UPS (space group No. 129)
functional: HSE06
density of states N(E) averaged over approximately E$_{F}$ ± 0.2 eV: 0.281 states/eV per atom
spin polarization near the Fermi level: 56.66 %
max. atomic spin moment m$_{s}$: 2.317 Bohr magnetons
measured: ordered moment = 1.6 μB (ZrSiS type, for U)

MgPd$_{6}$In (space group No. 123)
functional: PET-OMAD-S (machine-learned potential)
remark: without LO-TO splitting
highest optical phonon frequency at Γ: 262 cm^-1

ordered Ba$_{0.5}$Ca$_{0.5}$O (space group No. 129)
functional: r²SCAN
heat of formation: -2.88 eV per atom

V$_{3}$Te$_{4}$ (space group No. 12)
functional: PBEsol+DMFT
largest lasting magnetic moment of any d shell in the paramagnetic regime: 2.346 Bohr magnetons
largest unscreened (instantaneous) d-shell local moment: 2.768 Bohr magnetons

epsilon-Fe$_{3}$Ge, spins up-up-down-down
functional: LDA
total magnetic moment per atom: 0.00 μB per atom
measured: Fe3Ge (P63/mmc): net moment = 1.64 μB/atom (give or take 0.09, at 5 K, by vibrating-sample magnetometry, on a polycrystal)

LuBiO$_{4}$ (space group No. 14)
functional: r²SCAN
V/N: 13.1 A^3/atom

Ba$_{3}$GeO (space group No. 221)
functional: rMS-RPBEl
V/N: 31.6 A^3/atom

aluminium telluride (space group No. 109), +1.2% uniaxial strain along [110]
functional: HSE06
lattice parameter along the a axis: 7.747 Å
unit cell dimension c: 11.97 Å
theoretical density: 4.039 g/cm^3
mean nearest-neighbour distance: 2.602 Å
distance from aluminum to the closest atom in its first coordination shell: 2.578 Å
longest Al–X distance (X = first-shell neighbor): 2.677 Å
measured: unstrained Al2Te3 (hexagonal, P63mc): density = 4.5 g/cm³

ordered Ba$_{3}$Hf$_{0.5}$Zr$_{1.5}$O$_{7}$ (space group No. 38)
functional: PBEsol
remark: doubtful
harmonic average of the effective mass of holes over crystal directions: 1.429 m_0

CrRh$_{3}$ (space group No. 59)
functional: PET-OMat-S (machine-learned potential)
heat of formation: -0.11 eV per atom

PbVO$_{3}$ (space group No. 123)
functional: OFR2
V/N: 11.4 A^3/atom
measured: PbVO3 (P4mm): volume = 13.45 Å³/atom (90 K, diffraction)

PtCu$_{2}$ (space group No. 164)
functional: BLYP+SOC
density of states N(E) averaged over approximately E$_{F}$ ± 0.2 eV: 0.362 states/eV per atom

Ca$_{4}$CdSn$_{2}$ (space group No. 166)
functional: PET-MAD-S 1.6 (machine-learned potential)
V/N: 31.2 A^3/atom

ordered Hf$_{0.5}$Ti$_{0.5}$Tl$_{2}$Al$_{3}$ (space group No. 38)
functional: HSE06
density of states N(E) averaged over approximately E$_{F}$ ± 0.4 eV: 0.362 states/eV per atom

argyrodite Li$_{6}$PO$_{5}$Br, +1.5% biaxial strain in the (001) plane
functional: HSE06+BSE
E$_{b}$^exc of the direct-exciton ground state: 0.849 eV
lowest optically allowed excitonic transition energy: 6.115 eV
refractive index at λ = 589 nm from the Bethe–Salpeter equation: 1.772

Co2GeSi (space group Pmma), on the lattice of Pt2GeSi
functional: PBEsol
mean nearest-neighbour distance: 2.491 Å
average distance from the Co site to its 6 nearest neighbors: 2.555 Å

ThCu$_{2}$Sb$_{2}$ (space group No. 164), +2.25% biaxial strain in the (0001) plane, other dimensions held
functional: SevenNet-l3i5 (machine-learned potential)
strain energy E$_{s}$: 9.884 meV per atom
mean biaxial stress (tension positive): 2.820 GPa

Ca$_{2}$MgCu$_{4}$Ga$_{3}$ (space group No. 115)
functional: HSE12+SOC
density of states N(E) averaged over approximately E$_{F}$ ± 0.2 eV: 0.324 states/eV per atom

Mg2AsBiO6 (space group R3), on the lattice of Mg2ScBiO6
functional: PBEsol
bulk modulus B: 134 GPa

ZFO (space group No. 74)
functional: vdW-DF-cx
density of states N(E) averaged over approximately E$_{F}$ ± 0.4 eV: 0.216 states/eV per atom
spin polarization near the Fermi level: 20.76 %
max. atomic spin moment m$_{s}$: 3.693 Bohr magnetons
measured: ZnFe2O4 (Fd-3m): ordered moment = 3 μB (single crystal, for Fe, 6 K, single-crystal neutron diffraction)

ZrTaNb (space group P3m1), -3.6% biaxial strain in the (0001) plane, other dimensions held
functional: PBEsol
R(589 nm): 66.15 %
refractive index at 589 nm: 2.046
absorption index k at 589 nm: 3.860
refractive index at 193 nm: 1.146
absorption index k at 193 nm: 3.060

CsK$_{2}$MnS$_{4}$ (space group No. 121)
functional: WC
total magnetic moment per atom: 0.25 μB per atom

Ag₂CeK₂S₄ (space group C2/m, monoclinic), -4.5% [001] uniaxial strain
functional: r²SCAN
strain energy E$_{s}$: 8.248 meV per atom
σ$_{uniaxial}$ (tensile > 0): -2.324 GPa

Ti$_{2}$SnPtS$_{8}$ (space group No. 10), -0.5% biaxial strain in the (001) plane
functional: HSE06+D3(BJ)
theoretical energy band gap: 0.61 eV